DFT results

2H-MoTe2 (space group P63/mmc), sheet, 2 layers
functional: rev-vdW-DF2
remark: doubtful
hole eff. mass (directional harmonic avg.): 7.077 m0

K2TaNbO6 (space group R3m), Zr substituting for Nb, 1 in 4
functional: SevenNet-0+D3(BJ) (machine-learned potential)
ΔE_sub: -0.69 eV

trigonal Sc3AlIn2N6 (space group P31m), neutral native nitrogen interstitial, 36-atom supercell, elemental reference states
functional: RPBE
remark: doubtful: it includes the strain energy of another functional's geometry
formation energy E_f: 3.83 eV

wurtzite indium antimonide(11-20) slab (space group P63mc), 9.2 Å thick film
functional: PBEsol
ionisation energy: 4.80 eV
experiment: InSb (F-43m): ionisation energy = 4.77 eV (photothreshold)

tetragonal lithium metaborate(110) slab, 6.0 Å thick film
functional: PW91
ionisation energy: 6.48 eV

Na2O (space group Fm-3m)
functional: MACE-MPA-0 (machine-learned potential)
mean atomic volume: 14.6 Å3/atom
experiment: volume = 14.25 Å³/atom (diffraction)

monoclinic AuInSn(001) slab (space group C2/m), 11.6 Å thick film
functional: LDA (VWN)
remark: doubtful: it includes the strain energy of another functional's geometry
surface energy: 0.50 J/m²

monoclinic Al6P2As3Sb (space group Cm)
functional: r²SCAN
mean atomic volume: 23.0 Å3/atom